Calculations on BeZnSe2 (P3m1, trigonal) with GLLB-SC yield a computed min. direct gap of 3.624 eV.

With GGA-PBE, we obtain for PbAl2TiO6 (Imm2, orthorhombic) (at the lattice parameters of PbAl2HfO6) a computed bandgap energy of 1.29 eV.

Calculations on SnSi5C6 (Cm, monoclinic) (+2.4% biaxial strain parallel to (001), zero out-of-plane strain) with GGA-PBEsol yield a computed bandgap energy of 1.02 eV.

Calculations on BaAl2HfO6 (P4/mmm, tetragonal) with MACE-MPA-0 (machine-learned potential) yield a C44 of 94.04 GPa, a Poisson's ratio from the Hill-averaged bulk and shear moduli of 0.286, a polycrystalline longitudinal sound velocity of 6.481 km/s, an isotropic aggregate VS of 3.549 km/s and a θD^el of 532.2 K.

Experimentally, unstrained CdS (F-43m) has a volume of 24.81 Å³/atom (diffraction). With GGA-PBE, we obtain for zinc blende CdS (F-43m, cubic) (+1% (001) biaxial strain) a cell volume per atom of 26.2 Å^3/atom.

With DFT-LDA, we obtain for BaCaF2Cl2 (R-3m) an electron effective mass m* of 0.90 m₀.

Calculations on NbSi2C3 (I-4m2, tetragonal) (uniaxial strain ∥ [001]: -3%) with LAK yield a DOS within ~0.2 eV of EF of 0.417 states/eV per atom.

As measured, Cs2AgSbBr6 (Fm-3m) has a band gap of 1.64 eV (double perovskite, indirect). With DFT-LDA, we obtain for Cs2AgSbBr6 double perovskite a computed bandgap energy of 0.68 eV.

With HSE, we obtain for a free-standing 2D crystal of PdTaVS6 a highest spin moment of any atom of 1.729 Bohr magnetons.

In the lab, MnRh2Sn (Fm-3m) shows a volume of 15.27 Å³/atom (diffraction). Calculations on Heusler MnRh2Sn (Fm-3m) with MACE-MPA-0 (machine-learned potential) yield a cell volume per atom of 15.6 Å^3/atom.

With rSCAN, we obtain for WReS4 (P-6m2, hexagonal) a net magnetic moment μ of 0.15 μB per atom.

Experiment gives unstrained SrRuO3 (orthorhombic distorted perovskite (GdFeO3 type), Pnma) a saturation moment per atom of 0.28 μB (high-field magnetization). Calculations on tetragonal perovskite SrRuO3 (I4/mcm, tetragonal) (+2.4% strain along [100], no Poisson relaxation) with r²SCAN yield a net magnetic moment μ of 0.41 μB per atom.

With GGA-PBE, we obtain for BaSrTiPbO6 (Pmm2) (+0.8% biaxial strain in the (001) plane) an energy difference ΔE with respect to the unstrained lattice of 1.247 meV/atom and an average in-plane stress (σxx + σyy)/2 (tensile > 0) of 1.701 GPa.

With GGA-PBEsol, we obtain for TaNbO5 (C2/m, monoclinic) (uniaxial strain ∥ [010]: -2.4%) a mh* (harmonic average over directions) of 1.822 m₀, an energy difference ΔE with respect to the unstrained lattice of 11.30 meV/atom and an axial stress under uniaxial loading (tensile positive) of -9.014 GPa.

With r²SCAN, we obtain for a free-standing 2D crystal of Si3H (both in-plane lattice constants changed by -1%) a valence band maximum below the vacuum level of 4.67 eV.

In experiments on ZnS (P63mc), the volume is 19.78 Å³/atom (16-layer polytype, diffraction). With r²SCAN, we obtain for ZnS (P63mc, hexagonal) a cell volume per atom of 19.6 Å^3/atom.

In experiments on WSe2 (P63/mmc), the highest zone-centre phonon is 310 cm⁻¹ (resonant Raman scattering). With r²SCAN+rVV10, we obtain for 2H-WSe2 (P63/mmc, hexagonal) (remark: without LO-TO splitting) a highest optical phonon frequency at Γ of 309 cm⁻¹.

With GGA-PBEsol, we obtain for Na4MnSiF12 (R-3m, rhombohedral) (remark: doubtful) an electron effective mass m* of 7.37 m₀.

Calculations on YHf2Zr (Pmm2, orthorhombic) with r²SCAN yield a DOS within ~0.2 eV of EF of 0.766 states/eV per atom, a mean magnitude of the group velocity on the Fermi surface of 2.969 10⁵ m/s, an isotropic shear modulus μ (Hill approximation) of 51.00 GPa, a Young's modulus (Voigt–Reuss–Hill average) of 127.0 GPa, a Poisson's ratio from the Hill-averaged bulk and shear moduli of 0.244 and a polycrystalline longitudinal sound velocity of 4.077 km/s.

In the lab, TiO2 (P21/c) shows a density of 4.72 g/cm³ (akaogiite). Calculations on baddeleyite-type TiO2 with GGA-PBE yield a lattice constant a of 4.856 Å, a lattice parameter b of 4.907 Å, a c-axis lattice parameter of 5.104 Å, a ρ_calc of 4.432 g/cm3, a mean NN distance of 1.910 Å and a cell angle beta (conventional cell) of 100.2 deg.

Calculations on GeSi3O8 (C2, monoclinic) (uniaxial strain ∥ [010]: +0.8%) with GGA-PBE yield a computed min. direct gap of 4.899 eV.

With r²SCAN+rVV10, we obtain for Al4Se3S (P3m1, trigonal) an isotropic shear modulus μ (Hill approximation) of 19.30 GPa, a Young's modulus (Voigt–Reuss–Hill average) of 47.41 GPa, a C11 of 104.1 GPa, a C12 of 27.72 GPa and a C13 of 6.78 GPa.

With GGA-PBEsol, we obtain for Ga2B3P5 (Imm2) (remark: doubtful: the gap is so narrow that the bands may be inverted) an electron effective mass m* of 0.36 m₀.

Calculations on rock salt MgO (+1.6% biaxial strain parallel to (111), zero out-of-plane strain) with GGA-PBE yield a mean NN distance of 2.146 Å, a minimum first-shell coordination distance d_min of Mg of 2.146 Å and a longest Mg bond length in the first coordination shell of 2.146 Å.

With GGA-PBE, we obtain for LiScMn2O4 (P4/mmm, tetragonal) (remark: not the ground state) a computed bandgap energy of 0.00 eV.

Calculations on Al3In (Pm-3m) with GGA-PBE yield a ρ_calc of 4.238 g/cm3, a mean NN distance of 3.004 Å, a lattice constant a of 4.249 Å and a mean bond length between the In site and its 12 nearest neighbours of 3.004 Å.

With rVV10, we obtain for ReNa2Cl6 (R-3) (remark: not the ground state; without LO-TO splitting) a highest optical phonon frequency at Γ of 332 cm⁻¹.

With r²SCAN, we obtain for Ni8Ge3Si (Pmm2, orthorhombic) a ΔHf of -0.30 eV per atom.

With AM05, we obtain for GeSn2N4 (P21/m, monoclinic) ([100]–[010] shear strain: +3.6%) an electron effective mass m* of 0.14 m₀.

Calculations on ScZn5 (P6/mmm, hexagonal) (at the lattice parameters of ScNi5) with GGA-PBEsol yield a DOS within ~0.2 eV of EF of 0.336 states/eV per atom.

Calculations on LiCuHf4S8 (F-43m) with GGA-PBEsol yield a DOS within ~0.4 eV of EF of 0.336 states/eV per atom.

Calculations on defect chalcopyrite HgGa2S4 (+2% strain along [001], no Poisson relaxation) with GGA-PBE yield an electron effective mass m* of 0.19 m₀.